Computed values

monoclinic C6Hf5Zr (C2/m)
functional: r²SCAN
mean atomic volume: 12.5 A^3/atom

C15 Zn2Zr (Fd-3m), under uniaxial strain of -3% in the [001] direction
functional: PET-OMat-S (machine-learned potential)
mean atomic volume: 16.7 A^3/atom
lab value: unstrained Zn2Zr (Fd-3m): volume 16.86 Å³/atom (diffraction)

β-Ge3N4 (P63/m)
functional: r²SCAN
mean atomic volume: 12.3 A^3/atom

In2PAs (P-4m2)
functional: GFN1-xTB (tight binding)
mean atomic volume: 27.2 A^3/atom

trigonal ordered Si0.5Ge0.25Sn0.25 (P3m1), under uniaxial strain of +1.5% in the [11-20] direction
functional: r²SCAN
mean atomic volume: 24.5 A^3/atom

trigonal RhRu2 (P-3m1)
functional: GGA-PBEsol
mean atomic volume: 13.4 A^3/atom

KScSn2O6 (P4/mmm)
functional: MACE-MPA-0 (machine-learned potential)
mean atomic volume: 13.1 A^3/atom

LiBSiO4 (I-4)
functional: GGA-PBEsol
mean atomic volume: 9.5 A^3/atom
lab value: volume 9.29 Å³/atom (diffraction)

GeZrO4 (P-4m2)
functional: GGA-PBEsol
mean atomic volume: 10.5 A^3/atom
lab value: GeZrO4 (I41/a): volume 10.41 Å³/atom (diffraction)

trigonal ordered In0.5Al0.5P0.5Sb0.5 (P3m1)
functional: PBE+D3
mean atomic volume: 27.6 A^3/atom

orthorhombic ordered Hf0.75Ti0.25O2 (Pmm2)
functional: MACE-MPA-0+D3(BJ) (machine-learned potential)
mean atomic volume: 10.8 A^3/atom

Mg4S2SeTe (P3m1)
functional: PET-OMat-S (machine-learned potential)
mean atomic volume: 26.6 A^3/atom

rhombohedral Al2BrP (R-3m), at 0.5 GPa
functional: GGA-PBE
mean atomic volume: 20.5 A^3/atom

tetragonal AuCu2 (I4/mmm)
functional: PET-MAD-S 1.6 (machine-learned potential)
mean atomic volume: 13.5 A^3/atom

Ti3Co3GeSi2 (P-62m), at 6 GPa
functional: GGA-PBEsol
mean atomic volume: 12.5 A^3/atom

orthorhombic ordered Hf0.25Ti0.75O2 (Cmmm)
functional: optB86b-vdW
mean atomic volume: 9.7 A^3/atom